* rhombohedral RbLaAu₂Br₆ (space group R3, rhombohedral), on the lattice of RbLaIn2Br6: evGW@r²SCAN calculated VBM–CBM gap 4.64 eV
* Zr2MoAu (space group Fm-3m), on the lattice of Ti2MoAu: r²SCAN+SOC electronic density of states near the Fermi level (within about 0.2 eV) 0.664 states/eV per atom, average v_F 4.443 10⁵ m/s
* tetragonal Mn₂FeZn (space group P4/mmm, tetragonal): HSE (remark: doubtful: it relaxed to a cell whose proportions differ from the given one's by over 8%) enthalpy of formation 0.04 eV/atom
* tetragonal CaSiAs₂ (space group I4̄2d, tetragonal): HSE calculated VBM–CBM gap 1.59 eV
* inverse spinel Mg₂TiO₄ (space group Imma, orthorhombic): HSE crystal density 3.571 g/cm3, mean nearest-neighbour (NN) spacing 1.963 angstrom, unit-cell parameter a 5.923 angstrom, length of lattice vector b 5.960 angstrom, c 8.453 angstrom, minimum distance from Ti to any other atom 1.915 angstrom [experimental value: Mg2TiO4 (cubic, Fd-3m): density 3.52 g/cm³]
* hexagonal TaCu (space group P6̄m2, hexagonal): DFT-LDA atomic volume 14.6 A^3/atom
* trigonal MgCdSSe (space group P3m1, trigonal): MACE-MPA-0 (machine-learned potential) atomic volume 26.7 A^3/atom
* MnPd2Pb (space group Fm-3m): GGA-PBEsol electronic density of states near the Fermi level (within about 0.2 eV) 0.488 states/eV per atom, average v_F 6.188 10⁵ m/s, spin polarisation near the Fermi level -8.58 %, maximum spin magnetic moment on a single atom 4.026 Bohr magnetons
* tetragonal CuAlSnS₄ (space group I4̄, tetragonal), on the lattice of CuAlSnSe4: HSE calculated minimum direct band gap 2.273 eV
* tetragonal Cs₂TeF₄Br₂ (space group I4/mmm, tetragonal): GGA-PBEsol second-order elastic constant C44 2.07 GPa, maximum zone-centre vibrational frequency of the computational cell 469.2 1/cm, ν_VRH 0.382, longitudinal wave speed c_L in a polycrystal 2.109 km/s, transverse wave speed c_T in a polycrystalline solid 0.922 km/s, θ_D from elastic constants 98.60 K
* orthorhombic CaLaCu₄ (space group Imm2, orthorhombic): PET-OMat-S (machine-learned potential) (remark: without LO-TO splitting) highest-frequency Γ mode without LO–TO splitting 189 1/cm
* orthorhombic TiNbWAg (space group Pmmm, orthorhombic): MACE-MPA-0 (machine-learned potential) atomic volume 16.7 A^3/atom
* CuAu-type MnRh: HSE enthalpy of formation -0.52 eV/atom
* monoclinic CaMg₂Y₃Te₃Se₃ (space group Cm, monoclinic): r²SCAN+SOC (remark: doubtful: it includes the strain energy of another functional's geometry) alloy formation enthalpy from the R3m parent compounds CaYTeSe and MgYTeSe 6.168 meV/atom
* triclinic V₅Ni (space group P1̄, triclinic): DFT-LDA calculated VBM–CBM gap 0.00 eV
* CdZn2S3 (space group Imm2): r²SCAN lowest q = 0 optical phonon frequency ν_opt (minus sign if imaginary) 63.74 1/cm, mean κ_lat (T = 300 K) 13.33 W/(m K), mean phonon thermal conductivity κ_ph at 300 K, excluding phonon-isotope scattering 14.04 W/(m K)
* tetragonal BaLa₂Ga₃ (space group P4/mmm, tetragonal): MACE-MPA-0 (machine-learned potential) enthalpy of formation -0.48 eV/atom
* rhombohedral KBa₂O₆At (space group R3̄, rhombohedral): r²SCAN atomic volume 17.4 A^3/atom
* rhombohedral Sc₂CS (space group R3m, rhombohedral), +2% biaxial strain in the (0001) plane: r²SCAN lowest q = 0 optical phonon frequency ν_opt (minus sign if imaginary) 197.7 1/cm
* orthorhombic Cs₄Cu₂AuAg (space group Pmm2, orthorhombic): r²SCAN maximum zone-centre vibrational frequency of the computational cell 213.2 1/cm
* wolframite-type NiMoO₄: r²SCAN (remark: not the ground state) lowest q = 0 optical phonon frequency ν_opt (minus sign if imaginary) 107.5 1/cm
* tetragonal Pt₃RhCu₂Al₆ (space group I4mm, tetragonal): r²SCAN calculated VBM–CBM gap 0.00 eV
* hexagonal Ti₂PtCuIn₂ (space group P6̄m2, hexagonal): HSE (remark: without LO-TO splitting) highest-frequency Γ mode without LO–TO splitting 224 1/cm
* SiP (space group R3m), at 1 GPa: r²SCAN+D3(BJ) unit-cell parameter a 3.493 angstrom, c 22.34 angstrom, crystal density 2.493 g/cm3, mean nearest-neighbour (NN) spacing 2.248 angstrom, shortest bond length from P to its first coordination sphere 2.248 angstrom, longest P bond length in the first coordination shell 2.249 angstrom [experimental value: SiP (Cmc21) at ambient pressure: density 2.4 g/cm³ (powder)]
* tetragonal ordered Rb₀.₅Li₀.₅Cl (space group P4/nmm, tetragonal), +1.6% uniaxial strain along [001]: r²SCAN static relative permittivity 7.0
* trigonal Sc₂Hf₃N₄ (space group P3̄m1, trigonal): r²SCAN atomic volume 12.8 A^3/atom
* trigonal RbPbTlBr₆ (space group P312, trigonal), +1.5% biaxial strain in the (11-20) plane, other dimensions held: PBEsol+D3 (remark: doubtful: it relaxed to a cell whose proportions differ from the given one's by over 8%) E_strained − E_unstrained 2.001 meV/atom, average in-plane normal stress (+ tensile, − compressive) 0.572 GPa
* orthorhombic Co₆Zn₃Si₂Ge (space group Cmmm, orthorhombic), -1% biaxial strain in the (001) plane: HSE12 atomic volume 10.8 A^3/atom
* D022 TaAl₃ (space group I4/mmm, tetragonal): OFR2 atomic volume 15.5 A^3/atom [experimental value: volume 15.75 Å³/atom (293 K, diffraction)]
* NiAg4Al5 (space group P4/mmm): LAK electronic density of states near the Fermi level (within about 0.2 eV) 0.278 states/eV per atom
* monoclinic Gd₃Rb₂TlS₆ (space group C2/m, monoclinic): r²SCAN (remark: doubtful) CBM effective mass 0.67 m_e
* orthorhombic MgZn₂S₂Te (space group Imm2, orthorhombic), -1.6% uniaxial strain along [100]: HSE calculated VBM–CBM gap 1.95 eV